Lattice constant c: calculated and measured

hexagonal Laves phase CaMg2. Calculations give 10.19 Å with revPBE, 9.941 Å with OFR2, 9.977 Å with optB88-vdW, 9.843 Å with LDA, 9.932 Å with PBEsol, 10.07 Å with PBE, 10.02 Å with r2SCAN and 9.936 Å with vdW-DF3-opt2. Experiment gives 10.12 Å (MgZn2 type (C14)), 10.157 Å (293 K, diffraction), 10.1 Å (MgZn2 type (C14)) and 10.146 Å (hexagonal).

KTmS2 (R-3m). Calculations give 21.59 Å with PBEsol. Measurements give 21.841 Å (293 K, diffraction) and 21.84 Å (α-NaFeO2 type, X-ray diffraction).

KNiAu3C6N6 (P312). Calculations give 7.455 Å with HSE06 and 7.676 Å with r2SCAN. Experiment gives 7.752 Å (100 K, X-ray diffraction).

TbNi4B (P6/mmm). Calculations give 6.948 Å with PBE. Experiment gives 6.951 Å (298 K) and 6.948 Å (298 K).

Sr3AlO4H (I4/mcm). Calculations give 11.17 Å with r2SCAN. Experiment gives 11.157 Å (powder diffraction).

phosgenite-type Pb2CO3Br2. Calculations give 9.056 Å with PBEsol and 9.148 Å with r2SCAN. Measurements give 9.08 Å (phosgenite type) and 9.074 Å (phosgenite type).

BaNiO3 (P63mc). Calculations give 4.791 Å with PBEsol. In the lab it is 4.832 Å (powder, hexagonal), 4.83 Å and 4.808 Å (diffraction).

6H-perovskite Ba3Ir2CoO9. Calculations give 14.25 Å with PBE+U. Measurements give 14.295 Å (6-layer polytype, 295 K, synchrotron powder XRD).

Mn3N2 (I4/mmm). Calculations give 11.57 Å with PBEsol. Experiment gives 12.131 Å (295 K, neutron powder diffraction), 12.126 Å (tetragonal), 12.265 Å (powder, XRD Rietveld refinement) and 12.104 Å (11 K, neutron powder diffraction).

Ba3Ti2MnO9 (P63/mmc). Calculations give 13.95 Å with PBE+U. Experiment gives 14.1 Å (hexagonal BaTiO3 type).

YbAsO4 (I41/amd). Calculations give 6.221 Å with HSE06. In the lab it is 6.24 Å (diffraction).

SmSI (R-3m). Calculations give 32.1 Å with rev-vdW-DF2. In the lab it is 32.69 Å (rhombohedral, single crystal, X-ray diffraction) and 32.63 Å (diffraction).